With r2SCAN, we obtain for ordered HfSb<sub>0.5</sub>As<sub>0.5</sub> in Amm2 a mean atomic volume of 21 Å3/atom.
With r²SCAN+rVV10, we obtain for AlLaTe in Cmcm a mean atomic volume of 29 Å3/atom.
With r2SCAN, we obtain for RuHf<sub>29</sub>N<sub>40</sub> in C2/m a mean atomic volume of 13 Å3/atom.
In experiments on MgWO4 (P2/c), the volume is 11.00 Å³/atom (diffraction). With r2SCAN, we obtain for magnesium tungsten oxide (MgWO<sub>4</sub>) in C2/m a mean atomic volume of 13 Å3/atom.
Calculations on NiRhPb3 in Pnma with PBEsol yield a mean atomic volume of 22 Å3/atom.
With r2SCAN, we obtain for Zr<sub>2</sub>CsN<sub>3</sub> in P-3m1 a mean atomic volume of 16 Å3/atom.
With r2SCAN, we obtain for rutile platinum(IV) oxide a mean atomic volume of 11 Å3/atom.
When GdH9C6O9 (P21) is measured, the volume is 9.77 Å³/atom (150 K, diffraction). Calculations on GdH<sub>9</sub>C<sub>6</sub>O<sub>9</sub> in P2<sub>1</sub> with r2SCAN yield a mean atomic volume of 10 Å3/atom.
Calculations on B<sub>3</sub>As<sub>2</sub>P in Cmc2<sub>1</sub> with HSE06+D3 yield a mean atomic volume of 12 Å3/atom.
Calculations on RbBa<sub>23</sub>Co<sub>7</sub>O<sub>40</sub>N in Pm with r²SCAN+U yield a mean atomic volume of 17 Å3/atom.
Calculations on PtTa<sub>4</sub>C<sub>4</sub> in I4/m with PBEsol yield a mean atomic volume of 12 Å3/atom.
With r2SCAN, we obtain for silicon ditelluride (SiTe<sub>2</sub>) in I-42d a mean atomic volume of 69 Å3/atom.
Calculations on ZrSc<sub>3</sub>C<sub>2</sub> in R-3m with r2SCAN yield a mean atomic volume of 18 Å3/atom.
With r²SCAN+U, we obtain for VCoO<sub>4</sub> in Pnma a mean atomic volume of 11 Å3/atom.
Calculations on Ga<sub>9</sub>Ba<sub>11</sub>C<sub>60</sub> in Cm with r²SCAN+rVV10 yield a mean atomic volume of 14 Å3/atom.
When VP (P63/mmc) is measured, the volume is 13.62 Å³/atom (diffraction). With r2SCAN, we obtain for NiAs-type vanadium monophosphide a mean atomic volume of 14 Å3/atom.
With r²SCAN+rVV10, we obtain for Pt2AgAu3 in Cmcm a mean atomic volume of 16 Å3/atom.
With r²SCAN+rVV10, we obtain for RuSc<sub>6</sub>NaI<sub>12</sub> in R3 a mean atomic volume of 36 Å3/atom.
With r2SCAN, we obtain for MgPbCaTe<sub>3</sub> in P3m1 a mean atomic volume of 31 Å3/atom.
With r2SCAN, we obtain for GaYF<sub>6</sub> in R-3 a mean atomic volume of 15 Å3/atom.
With r2SCAN, we obtain for Ti4TaC3N2 in I4/mmm a mean atomic volume of 10 Å3/atom.
Calculations on ordered CoSe<sub>0.5</sub>S<sub>1.5</sub> in P2<sub>1</sub>2<sub>1</sub>2<sub>1</sub> with r2SCAN yield a mean atomic volume of 15 Å3/atom.
Calculations on Sr<sub>3</sub>Na<sub>12</sub>Rb<sub>2</sub>Te<sub>10</sub> in R-3m with vdW-DF-cx yield a mean atomic volume of 35 Å3/atom.
Calculations on IrTa7Nb7ReO40 in P1 with r²SCANh yield a mean atomic volume of 17 Å3/atom.
Experiment gives AlInBa2O5 (P63/mmc) a volume of 15.78 Å³/atom (diffraction). Calculations on AlInBa<sub>2</sub>O<sub>5</sub> in P-6m2 with HSE06 yield a mean atomic volume of 17 Å3/atom.
With r²SCAN+D4, we obtain for Ga6Sb5Se6 in P2 a mean atomic volume of 30 Å3/atom.
Calculations on Al<sub>12</sub>Cd<sub>4</sub>BaSe<sub>9</sub>S<sub>12</sub> in Fmm2 with r2SCAN yield a mean atomic volume of 25 Å3/atom.
With r2SCAN, we obtain for Sn<sub>3</sub>Ni<sub>2</sub>Y<sub>3</sub> in Cmcm a mean atomic volume of 22 Å3/atom.
Calculations on MgCdS2 in I-42d with r²SCAN+rVV10 yield a mean atomic volume of 24 Å3/atom.
With r2SCAN, we obtain for Hg<sub>7</sub>Ba<sub>14</sub>Ra<sub>7</sub>Na<sub>13</sub>KAs<sub>14</sub>S<sub>14</sub> in P3 a mean atomic volume of 33 Å3/atom.
With r²SCANh, we obtain for Sr<sub>16</sub>PdSn<sub>7</sub>O<sub>32</sub> in Pm a mean atomic volume of 15 Å3/atom.
In experiments on CdS (F-43m), the volume is 24.81 Å³/atom (diffraction). With r2SCAN, we obtain for CdS in P63/mmc a mean atomic volume of 24 Å3/atom.